{"formula": "gadolinium manganese oxide (GdMnO3)", "sg": "Pnma, no. 62", "experiment": "a = 5.318, b = 5.866, c = 7.431 Å (orthorhombic distorted perovskite (Pbnm), single crystal, Pbnm setting, on the paper's own axes)", "xc": "r²SCAN+rVV10", "unit-cell parameter a [Å]": 5.793, "cell parameter along the b axis [Å]": 7.446, "c [Å]": 5.311}
{"formula": "cesium silver vanadium sulfide (Cs2AgVS4)", "sg": "Fddd, no. 70", "xc": "DFT (PBEsol)", "heat of formation [eV/atom]": -1.01}
{"formula": "CsCl-type CsAu", "experiment": "volume 38.71 Å³/atom (diffraction)", "xc": "revPBE", "volume [Å3/atom]": 47.3}
{"formula": "uranium oxide (UO)", "sg": "Fm-3m, no. 225", "xc": "revPBE", "remark": "in its own antiferromagnetic order", "total magnetic moment per atom [μB per atom]": 0.00}
{"formula": "bismuth molybdenum oxide (Bi2MoO6)", "sg": "P2_1/c, no. 14", "experiment": "Bi2MoO6 (Pca21): band gap 2.7 eV (direct, approximate)", "xc": "DFT (LDA)", "calculated band gap Eg [eV]": 1.95}
{"formula": "AlB2-type LuB2", "sg": "P6/mmm", "xc": "r²SCAN+rVV10", "heat of formation [eV/atom]": -0.80}
{"formula": "Ag5SbS4", "sg": "Cmc21", "experiment": "band gap 1.62 eV (stephanite, powder, diffuse reflectance spectroscopy)", "xc": "r²SCAN-L", "calculated band gap Eg [eV]": 0.91}
{"formula": "B3 Ca4 Gd1 O10", "sg": "Cm, no. 8", "xc": "revPBE+D3", "spin moment per Gd atom [μB]": 6.78}
{"formula": "zincochromite (ZnCr2O4)", "xc": "revPBE+D3", "spin moment per Cr atom [μB]": 2.34}
{"formula": "BGO (Bi4Ge3O12)", "experiment": "volume 15.22 Å³/atom (diffraction)", "xc": "optB88-vdW", "volume [Å3/atom]": 15.6}
{"formula": "LiGdF4", "sg": "I41/a", "experiment": "bulk modulus 76 GPa (Birch-Murnaghan fit)", "xc": "PBE0", "bulk modulus B [GPa]": 81}
{"formula": "rock-salt CaTe", "sg": "Fm-3m", "experiment": "formation enthalpy -263.6 kJ/mol (B1, 298.15 K)", "xc": "r²SCAN+rVV10, corrected for spin-orbit coupling", "heat of formation [eV/atom]": -1.92}
{"formula": "Cs2Sb", "sg": "Pnma", "xc": "HSE06+D3", "calculated smallest direct band-gap energy Eg,dir [eV]": 1.16}
{"formula": "antifluorite Li2Te", "sg": "Fm-3m, no. 225", "experiment": "a = 6.517 Å", "xc": "DFT (PBE)", "unit-cell parameter a [Å]": 6.517}
{"formula": "Ba2InSbSe5", "sg": "Cmc21", "experiment": "volume 29.56 Å³/atom (153 K, diffraction)", "xc": "HSEsol", "volume [Å3/atom]": 29.3}
{"formula": "double perovskite Ca2InNbO6", "experiment": "Ca(In0.5Nb0.5)O3 (alloy, perovskite): static permittivity 30 (ceramic, microwave frequency)", "xc": "RPBE", "static relative permittivity": 39.1}
{"formula": "rock-salt SrS", "experiment": "zone-centre TO phonon 185 cm⁻¹", "xc": "DFT (PBE)", "transverse optical phonon frequency at the Γ point [cm⁻¹]": 172}
{"formula": "La-Ni compound La3Ni", "sg": "Pnma, no. 62", "experiment": "formation enthalpy -52.1 kJ/mol", "xc": "PET-OMATPES (a learned potential that was trained on r²SCAN), at its own relaxed structure and not DFT's", "heat of formation [eV/atom]": -0.17}
{"formula": "CdI2-type TiCl2", "xc": "r²SCAN+U+rVV10", "remark": "it relaxed far from the starting structure", "volume [Å3/atom]": 22.9}
{"formula": "Mn7 O12 Si1", "sg": "I4_1/acd, no. 142", "experiment": "volume 10.19 Å³/atom (diffraction)", "xc": "revTPSS", "volume [Å3/atom]": 10.4}
{"formula": "tetragonal CeC2", "sg": "I4/mmm", "experiment": "ordered moment 1.74 μB (tetragonal, for Ce, 4.2 K)", "xc": "revPBE+D3", "spin moment per Ce atom [μB]": 0.00}
{"formula": "BaB6", "sg": "Pm-3m", "experiment": "a = 4.271 Å (CaB6 type, 300 K, X-ray diffraction)", "xc": "DFT (PBE)", "unit-cell parameter a [Å]": 4.269}
{"formula": "Ag", "sg": "Fm-3m", "experiment": "longitudinal speed of sound 3650 m/s, or 3.65 km/s (298 K), transverse speed of sound 1.61 km/s (298 K), Debye temperature 215 K (fcc, 298 K)", "xc": "optB86b-vdW", "longitudinal acoustic velocity (vL) [km s⁻¹]": 3.78, "transverse acoustic velocity [km s⁻¹]": 1.74, "Debye characteristic temperature [K]": 222}
{"formula": "pyrite-type NiS2", "xc": "revTPSS", "remark": "in its own antiferromagnetic order", "total magnetic moment per atom [μB per atom]": 0.00}
{"formula": "C15 CsBi2", "xc": "DFT (PBE)", "volume [Å3/atom]": 39.9}
{"formula": "hexagonal YAlO3", "sg": "P6_3/mmc, no. 194", "xc": "revPBE+D3", "calculated smallest direct band-gap energy Eg,dir [eV]": 4.11}
{"formula": "alpha-Cr2O3", "case": "DFT+U geometry obtained with the r2SCAN functional", "experiment": "refractive index 2.5 (at 671 nm)", "xc": "r²SCAN+U with independent particles and r²SCAN+U's gap, at 589 nm", "refractive index (RI)": 2.61, "birefringence magnitude": 0.0628}
{"formula": "BeAl2O4", "sg": "Pnma", "experiment": "volume 8.14 Å³/atom (diffraction)", "xc": "PET-MAD (a learned potential that was trained on r²SCAN), at its own relaxed structure and not DFT's", "volume [Å3/atom]": 8.1}
{"formula": "orthorhombic BaI2", "sg": "Pnma, no. 62", "xc": "r²SCAN0", "calculated band gap Eg [eV]": 5.27}
{"formula": "γ′-Ni3Al", "sg": "Pm-3m, no. 221", "experiment": "C44 120 GPa (γ')", "xc": "DFT (r2SCAN)", "stiffness matrix element C33 [GPa]": 273, "stiffness matrix element C44 [GPa]": 155, "stiffness matrix element C66 [GPa]": 155}
{"formula": "Li2 O6 Te1 W1", "sg": "P2_1/c, no. 14", "case": "at the r2SCAN geometry", "xc": "G₀W₀@HSE06", "calculated smallest direct band-gap energy Eg,dir [eV]": 6.09}
{"formula": "MnAl2O4 spinel", "xc": "RPBE", "volume [Å3/atom]": 10.3}